Simulation summary

MnPd5Bi [P4/mmm], neutral Pd-on-Mn antisite, 28-atom cell, from the pure elements by r2SCAN meta-GGA (remark: doubtful: it includes the strain energy of another functional's geometry) → defect formation enthalpy ΔHf 1.60 eV
ordered Hg0.5Zn0.5Se [Pna21, no. 33], (100)-oriented surface, 14.3 Å thin film by r2SCAN meta-GGA → calculated direct band gap 1.050 eV
CsRb3SSe4Te [Cm, no. 8] by PBE0 → calculated energy band gap 2.55 eV
Cu8Ru3 [C2/m, no. 12], substitutional Mn on the Ru site (Mn_Ru) (next to 11 Cu and 1 Ru), 1 of 9 replaced by DFT (PBEsol) → energy of substitution -0.71 eV
Sb2SSeI2 [Pm], sheet, 1 layer by TASK (remark: doubtful) → electron affinity 3.98 eV
pyrite PdSe2, (010)-oriented surface, 15.0 Å thin film by HSE12 → work function φ 4.90 eV [experiment: PdSe2 (puckered pentagonal layered, Pbca): work function = 4.88 eV (film, 20 layers, Kelvin probe force microscopy)]
Hf2O [Pnnm, no. 58], substitutional N on the O site (N_O), 1 of 8 replaced by DFT (PBEsol) → energy of substitution 1.41 eV
AgAl3Cu3 [R3m, no. 160], (11-20)-oriented surface, 6.9 Å thin film by HSE06 hybrid DFT → density of states within about 0.2 eV of the Fermi energy 0.289 states/eV per atom
IrSiTi [P31m, no. 157], substitutional W on the Ti site (W_Ti), 1 of 9 replaced by rev-vdW-DF2 (remark: doubtful: it includes the strain energy of another functional's geometry) → energy of substitution 1.89 eV
AlAsO4 [Cmmm] by r2SCAN meta-GGA → unit-cell edge length a 5.993 Å, b lattice parameter 6.338 Å, cell parameter along the c axis 2.827 Å, mass per unit volume 5.130 g/cm³, mean nearest-neighbor separation 1.826 Å, shortest interatomic distance 1.796 Å [experiment: AlAsO4 (trigonal, P3121): density = 3.359 g/cm³]
chalcopyrite BCuS2, substitutional Mo on the Cu site (Mo_Cu), 1 of 10 replaced by DFT-LDA (remark: doubtful: it includes the strain energy of another functional's geometry) → energy of substitution 3.53 eV
SrMnSb2 [P4/nmm], Sn substituting for Sb (8-fold site), 1 in 16 by DFT (PBEsol) (remark: not the ground state; doubtful) → energy of substitution 0.39 eV
Pd2Te3 [R-3m], (11-20) surface, 4.0 Å film by r2SCAN meta-GGA → calculated energy band gap 0.00 eV
fcc Fe, Au substitutional (Au_Fe), 1 of 27 replaced by DFT (PBEsol) (remark: doubtful) → density of states within about 0.4 eV of the Fermi energy 1.403 states/eV per atom, spin polarization ratio near the Fermi energy 0.37 %, total spin magnetic moment of the cell 5.907 μ_B, largest on-site spin moment 1.405 μ_B
AsMnSe [P21/c, no. 14], (001)-oriented surface, 8.0 Å thin film by HISS → magnetic moment per atom 0.89 μB per atom
AuBa4Sr [P21/m, no. 11], (110)-oriented surface, 10.6 Å thin film by DFT (PBEsol) → work function φ 2.43 eV
Bi3S6Sc [R-3, no. 148] by r2SCAN meta-GGA → ε(0) 32.9
As3InIr4La2 [P-4m2, no. 115], neutral As-site vacancy (V_As) (5-fold site), supercell size: 30 atoms, reference: pure elements by optPBE-vdW (remark: doubtful: it includes the strain energy of another functional's geometry) → defect formation enthalpy ΔHf 2.67 eV
BaO [F-43m, no. 216] by AM05 → bulk modulus B 55 GPa [experiment: BaO (Fm-3m): bulk modulus = 68.5 GPa]
AgO2Tl [R-3m, no. 166] by r2SCAN meta-GGA → density of states within about 0.2 eV of the Fermi energy 0.221 states/eV per atom, mean magnitude of the group velocity on the Fermi surface 2.094 10⁵ m/s
Cr2Mn [P-3m1, no. 164], (10-11)-oriented surface, 9.9 Å thin film by vdW-DF3-opt1 → calculated energy band gap 0.00 eV
Hf6TiC7 [R-3m], neutral C vacancy (site 1 of 4), 42-atom cell, from the pure elements by r2SCAN meta-GGA → defect formation enthalpy ΔHf 0.96 eV
BCr2Pt6, slab cut parallel to the (111) plane, thickness t ≈ 14 Å (ordered-cell indices), Mo substitution at the outermost Cr sites by HSE06 hybrid DFT → magnetic moment per atom 0.73 μB per atom
BiMgRb [P4/nmm, no. 129] by SevenNet-0 (machine-learned potential) → ΔHf -0.47 eV per atom
PPdTi, slab cut parallel to the (001) plane, thickness t ≈ 11 Å (ordered-cell indices), V substitution at the outermost Ti sites by SOGGA → magnetic moment per atom 0.23 μB per atom
Ba2O6SnTi [Fm-3m, no. 225], substitutional Al on the Sn site (Al_Sn), 1 of 4 replaced by HSE06 hybrid DFT → calculated width of the largest electronic gap close to EF 4.246 eV, calculated energy gap between occupied and unoccupied states 0.000 eV, total spin magnetic moment of the cell 0.982 μ_B, largest on-site spin moment 0.112 μ_B
ScSiY [I4/mmm, no. 139], (100)-oriented surface, 6.3 Å thin film by HSE06 hybrid DFT (remark: doubtful: it includes the strain energy of another functional's geometry) → surface energy γ 1.45 J/m²
AgCoF4 [Cmmm, no. 65] by PBEsol+U (remark: not the ground state; without LO-TO splitting) → highest phonon wavenumber at q = 0 (without LO–TO splitting) 549 cm^-1
Cu2NiSb2Sn2 [Cm, no. 8] by PET-OMat-S (machine-learned potential) (remark: doubtful: the cell and its end members may not have kept one structure) → mixing energy relative to NiCu2Sn4 and NiCu2Sb4 in the R-3m structure 2.017 meV per atom
Pb3Th, slab cut parallel to the (111) plane, thickness ≈ 11 Å, In substituted for the outermost Pb by r2SCAN meta-GGA (remark: doubtful) → work function φ 3.73 eV
B6NbSc2 [P6/mmm, no. 191], neutral B-site vacancy (V_B), supercell size: 27 atoms, reference: pure elements by PET-MAD-S 1.6 (machine-learned potential) → defect formation enthalpy ΔHf 2.78 eV
Co2NbPt [P4/mmm, no. 123], neutral Co-site vacancy (V_Co), supercell size: 32 atoms, reference: pure elements by r2SCAN meta-GGA → defect formation enthalpy ΔHf 1.69 eV